Computed values

Compound	Symmetry	Case	Functional	Remark	Result	experimental value
Cd4SSe3	P4/mmm	-	rev-vdW-DF2	doubtful	density of electronic states g(E) within roughly 0.2 eV on either side of the Fermi level 0.155 states/eV per atom	-
zinc-blende CuO	-	at p = 1 GPa	PBE	-	density of electronic states g(E) within roughly 0.2 eV on either side of the Fermi level 1.088 states/eV per atom; Fermi velocity averaged over the Fermi surface 2.950 10⁵ m/s	-
Ni	P6/mmm, no. 191	-	PBEsol	-	density of electronic states g(E) within roughly 0.2 eV on either side of the Fermi level 1.982 states/eV per atom; Fermi velocity averaged over the Fermi surface 1.603 10⁵ m/s; spin polarization near EF -80.97 %; highest spin moment of any atom 0.686 μB; energy relative to the face-centred cubic (fcc) structure 135.8 meV/atom	Ni (Fm-3m): ordered moment = 0.6 μB (for Ni, reduced to saturation at 0 K)
ScBN2	C2/m, no. 12	under biaxial strain of -1.2% in the (001) plane	PBE	-	density of electronic states g(E) within roughly 0.2 eV on either side of the Fermi level 0.139 states/eV per atom; strain energy per atom 4.634 meV/atom; mean in-plane stress (negative in compression) -6.377 GPa	-
hcp Ta	-	-	AM05	-	density of electronic states g(E) within roughly 0.2 eV on either side of the Fermi level 1.248 states/eV per atom; structural energy difference ΔE relative to the bcc phase 295.3 meV/atom	-
HfZr2TiN4	C2/m	+2% uniaxial strain along [001]	r2SCAN	-	density of electronic states g(E) within roughly 0.2 eV on either side of the Fermi level 0.367 states/eV per atom; strain energy per atom 4.873 meV/atom; uniaxial stress (+ tensile, − compressive) 6.869 GPa	-
Pt2NiCd	C2/m, no. 12	under biaxial strain of -0.5% in the (010) plane	LDA	-	density of electronic states g(E) within roughly 0.2 eV on either side of the Fermi level 0.961 states/eV per atom; Fermi velocity averaged over the Fermi surface 3.360 10⁵ m/s; strain energy per atom 0.766 meV/atom; mean in-plane stress (negative in compression) -1.606 GPa	-
Mn3IrN	Pm-3m	-0.5% biaxial strain in the (001) plane	PBE	doubtful	density of electronic states g(E) within roughly 0.2 eV on either side of the Fermi level 1.308 states/eV per atom; strain energy per atom 0.648 meV/atom; mean in-plane stress (negative in compression) -2.754 GPa	-
Ti4WN5	Immm, no. 71	-	vdW-DF2	-	density of electronic states g(E) within roughly 0.2 eV on either side of the Fermi level 0.526 states/eV per atom	-
Pd5IrGeSi2	Amm2, no. 38	under biaxial strain of -3% in the (010) plane	r2SCAN	-	density of electronic states g(E) within roughly 0.2 eV on either side of the Fermi level 0.329 states/eV per atom; strain energy per atom 7.946 meV/atom; mean in-plane stress (negative in compression) -2.865 GPa	-
NbW6	C2/m, no. 12	under biaxial strain of +1% in the (001) plane	PBE	-	density of electronic states g(E) within roughly 0.2 eV on either side of the Fermi level 0.381 states/eV per atom; strain energy per atom 4.551 meV/atom; mean in-plane stress (negative in compression) 4.688 GPa	-
Ni3In2Bi2	C2/m, no. 12	-	PBE	-	density of electronic states g(E) within roughly 0.2 eV on either side of the Fermi level 0.496 states/eV per atom	-
MoSiC2	P3m1	-	PBEsol	-	density of electronic states g(E) within roughly 0.2 eV on either side of the Fermi level 0.440 states/eV per atom	-
Mo3Ir	Pm-3n, no. 223	-	r2SCAN	-	density of electronic states g(E) within roughly 0.2 eV on either side of the Fermi level 1.100 states/eV per atom	-
Ta2GeTe	Imm2	+3% biaxial strain in the (010) plane, other dimensions held	PBE	-	density of electronic states g(E) within roughly 0.2 eV on either side of the Fermi level 0.266 states/eV per atom; Fermi velocity averaged over the Fermi surface 3.753 10⁵ m/s; strain energy per atom 33.32 meV/atom; mean in-plane stress (negative in compression) 8.343 GPa	-
rock-salt LaAs	Fm-3m	-	LDA	doubtful	density of electronic states g(E) within roughly 0.2 eV on either side of the Fermi level 0.119 states/eV per atom	-
WN	I4/mmm	-	PBE	-	density of electronic states g(E) within roughly 0.2 eV on either side of the Fermi level 0.405 states/eV per atom; Fermi velocity averaged over the Fermi surface 3.735 10⁵ m/s	-
AgLiO	P6_3/mmc, no. 194	-	SCAN	doubtful	density of electronic states g(E) within roughly 0.2 eV on either side of the Fermi level 0.104 states/eV per atom	-
MgCuPCl	Pmm2, no. 25	uniaxially strained by +0.75% along [100]	PW91	-	density of electronic states g(E) within roughly 0.2 eV on either side of the Fermi level 0.261 states/eV per atom; Fermi velocity averaged over the Fermi surface 4.583 10⁵ m/s; strain energy per atom 0.239 meV/atom; uniaxial stress (+ tensile, − compressive) 0.335 GPa	-
CoCuInSb	Pmn2_1, no. 31	under biaxial strain of +2.4% in the (001) plane	r2SCAN	-	density of electronic states g(E) within roughly 0.2 eV on either side of the Fermi level 0.600 states/eV per atom	-
HfTiN2	P-6m2, no. 187	-	PBEsol	-	density of electronic states g(E) within roughly 0.2 eV on either side of the Fermi level 0.256 states/eV per atom	-
Nb6PtAu	Pm-3	-2.4% biaxial strain in the (001) plane	rSCAN	-	density of electronic states g(E) within roughly 0.2 eV on either side of the Fermi level 1.137 states/eV per atom	-
BaAl4	I4/mmm, no. 139	at p = 6 GPa	PBEsol	-	density of electronic states g(E) within roughly 0.2 eV on either side of the Fermi level 0.246 states/eV per atom	-
CaF2-type PtGa2	-	-	PBEsol	-	density of electronic states g(E) within roughly 0.2 eV on either side of the Fermi level 0.387 states/eV per atom; Fermi velocity averaged over the Fermi surface 10.48 10⁵ m/s	-